Computed values

Formula	Symmetry	System	Functional	Remark	Result	experiment
Ga2 S1 Se1	P-3m1	two-dimensional crystal, 3 layers	HSEsol	doubtful	VBM depth below vacuum 6.23 eV	-
Mo1 Se4 W1	P-3m1	bismuth atom occupying a selenium lattice site (site 2 of 4), 1 in 24	PBE+D3(BJ)	-	cell parameter a 3.281 angstrom; lattice parameter c 25.78 angstrom; average distance from the impurity site to the 3 nearest atoms 2.881 angstrom; change in average atomic volume 1.121 %	-
Hf2 O8 Ti1 Zr1	Cmm2	(010)-oriented surface, 10.2 Å film	PBE	-	γ_surf 0.93 J m⁻²	-
Cd1 Hg1 Te2	P3m1	(11-20)-oriented surface, 11.7 Å film	PBE+rVV10L	-	computed Eg (direct) 0.848 eV	-
Al1 In1 N3 Sc1	P3m1	(11-20)-oriented surface, 7.8 Å film	PBEsol	-	VBM depth below vacuum 4.11 eV	-
Au1 Ga1	-	film with its surfaces parallel to the (001) planes, about 13 Å thick	PBE	-	density of states N(E) averaged over approximately EF ± 0.2 eV 0.334 states/eV per atom	-
anatase-type ZrO2	-	(001)-oriented surface, 10.7 Å film	optB88-vdW	-	EA 2.91 eV	ZrO2 (phase not stated): electron affinity = 2.5 eV
Nb2 Ru9 Ta1	P4/mmm	neutral tantalum antisite on the niobium site, 24-atom cell	PBE	-	mean radial displacement of the defect's first coordination shell (positive outward) 0.000 angstrom; displacement d_max of the most displaced host atom 0.005 angstrom	-
Co1 Cu2	C2/m	-	MACE-MPA-0 (machine-learned potential)	-	lowest optical-branch frequency at the BZ center (negative for an imaginary mode) 97.85 cm-1	-
Al3 As1 Ga1 Sb3	R3m	(11-20)-oriented surface, 10.8 Å film	LDA	-	computed Eg (direct) 0.842 eV	-
Al1 O3 Sc1	R3c	neutral aluminum vacancy defect, 40-atom cell, from the pure elements	r2SCAN	-	defect formation enthalpy ΔHf 12.91 eV	-
Ag1 Au4 Y1	F-43m	palladium atom occupying a gold lattice site, 1 in 16	SCAN	-	density of states N(E) averaged over approximately EF ± 0.4 eV 0.433 states/eV per atom	-
Ti2NBr	P-6m2	(11-20) surface, 7.7 Å film	PBE	-	mean distance to the closest neighbouring atom 2.201 angstrom; vertical distance between the film's topmost and bottommost nuclei 7.821 angstrom; separation of the closest pair of atoms 1.966 angstrom	-
WC-type NbN	-	(11-20)-oriented surface, 11.8 Å film	PBEsol	-	density of states N(E) averaged over approximately EF ± 0.2 eV 0.428 states/eV per atom	-
CuS2	Pa-3	(001) surface, 8.6 Å film	r2SCAN+rVV10	-	work function φ 5.32 eV	-
Bi2 S1 Te2	R3m	two-dimensional crystal, 1 layer	r2SCAN	doubtful	VBM depth below vacuum 5.48 eV	-
InAl2P2As	P3m1	neutral As-on-P antisite (next to 3 Al and 1 In), 24-atom cell	PBEsol	-	mean radial displacement of the defect's first coordination shell (positive outward) 0.056 angstrom; displacement d_max of the most displaced host atom 0.077 angstrom	-
L10 CoPt	P4/mmm	(110) surface, 9.5 Å film	PBE	-	γ_surf 2.16 J m⁻²	-
Ta2Se	P4/nmm	Nb substituting for Ta (8-fold site), 1 in 16	MACE-MPA-0 (machine-learned potential)	doubtful: it includes the strain energy of another functional's geometry	substitutional energy -0.29 eV	-
Mo1 N2 Ti1	P-3m1	-	PBEsol	-	density of states N(E) averaged over approximately EF ± 0.2 eV 0.269 states/eV per atom; average band velocity magnitude at EF 3.680 10⁵ m/s; Voigt–Reuss–Hill shear modulus 228.0 GPa; VRH Young's modulus 557.6 GPa; elastic stiffness constant C11 558.6 GPa; elastic stiffness constant C12 199.5 GPa	-
B2 Ru1	Pmmn	phosphorus atom occupying a boron lattice site, 1 in 16	PBE	doubtful: it includes the strain energy of another functional's geometry	substitutional energy 1.54 eV	-
C2 Si1 W1	P6_3mc	-	MACE-MPA-0 (machine-learned potential)	-	lowest optical-branch frequency at the BZ center (negative for an imaginary mode) 56.23 cm-1	-
Ge3 Pt6 Si1	C2/m	-	MACE-MPA-0 (machine-learned potential)	-	bulk modulus K 182 GPa	-
SiSe2	Fdd2	-	SevenNet-l3i5 (machine-learned potential)	-	mean atomic volume 32.0 A^3/atom	SiSe2 (Ibam): volume = 28.28 Å³/atom (diffraction)
AgAl6	C2/m	-	PBEsol	-	density of states N(E) averaged over approximately EF ± 0.4 eV 0.392 states/eV per atom	-
C1 N1 Nb1 Ta1	P3m1	-	PBEsol	-	density of states N(E) averaged over approximately EF ± 0.4 eV 0.561 states/eV per atom	-
CaCH2O3Cl	C2/m	neutral carbon self-interstitial, 32-atom cell, from the pure elements	r2SCAN	-	defect formation enthalpy ΔHf 4.26 eV	-
Ge1 N4 Si2	P2_1/m	-	PBE	-	mean atomic volume 11.3 A^3/atom	-
Mo4S5Se3	Pm	-	rev-vdW-DF2	-	computed maximum gap around the Fermi energy 0.677 eV; computed energy separation between the highest filled and lowest empty states 0.677 eV	-
rutile GeO2	P42/mnm	F substituting for O, 1 in 16	PBEsol	-	substitutional energy 0.97 eV	-
Ge1 Se4 Sn1	P2/m	two-dimensional crystal, 4 layers	PBE+D3(BJ)	-	VBM depth below vacuum 5.68 eV	-
Pt1 Rh1 Te4	C2/m	-	r2SCAN+rVV10	doubtful: it includes the strain energy of another functional's geometry	formation energy per atom -0.46 eV atom⁻¹	-